Computed values

AlIn$_{2}$AsSb$_{2}$ (Pm, no. 6) / PBE / volume 31.9 Å³ per atom
PtNiCo$_{2}$ (I4/mmm, no. 139), constrained to the Co$_{2}$NiCu lattice / PBEsol / mean distance to the nearest neighbour 2.426 Å / mean distance from the Pt site to its 12 nearest neighbours 2.469 Å
shandite Pb$_{2}$Ni$_{3}$S$_{2}$ / AM05+U / volume 16.2 Å³ per atom; vs experiment: volume = 17.51 Å³/atom (diffraction)
SnCd$_{2}$GeO$_{6}$ (R3, no. 146) / AM05 / formation energy -1.36 eV per atom
Pb$_{2}$F$_{3}$Cl (R3m, no. 160) / GW (G₀W₀@PBEsol) / calculated smallest direct gap 5.756 eV
ZnHgCdSe$_{3}$ (P3m1, no. 156) / PET-OMat-S (machine-learned potential) (remark: without LO-TO splitting) / highest zone-center phonon 203 cm⁻¹
HfLi$_{8}$O$_{6}$ (R-3, no. 148), +2% biaxial strain in (0001), no Poisson relaxation / PBEsol / hole mass (harmonic mean over directions) 1.213 m_e / energy relative to the unstrained cell 5.204 meV/atom / mean in-plane stress, positive in tension 4.460 GPa
WS2, sheet, +1.5% biaxial strain in its plane / GFN1-xTB (tight binding) / energy relative to the unstrained cell 5.667 meV/atom / mean in-plane stress, positive in tension 1.978 N/m
In2AlAsP2 (P3m1), at 2 GPa / PBEsol / calculated smallest direct gap 0.766 eV
cubic strontium titanium oxide, under biaxial strain of +2.4% in the (001) plane / rigid-ion Morse (force field) / volume 12.4 Å³ per atom; vs experiment: unstrained SrTiO3 (Pm-3m): volume = 11.85 Å³/atom (diffraction)
SnGe$_{2}$Si$_{3}$N$_{8}$ (Pm, no. 6), at a pressure of 10 GPa / r²SCAN / lattice constant a 7.635 Å / lattice constant b 3.000 Å / lattice constant c 7.790 Å / density 4.835 g/cm³ / mean distance to the nearest neighbour 1.755 Å / shortest distance from Si to its first shell of neighbours 1.706 Å
ReO3-type tungstic oxide, +1.5% biaxial strain in (110), no Poisson relaxation / PBEsol (remark: doubtful) / electron effective mass 0.23 electron masses; vs experiment: unstrained WO3 (P21/c): electron mass = 0.9 m_e (298 K, approximate value)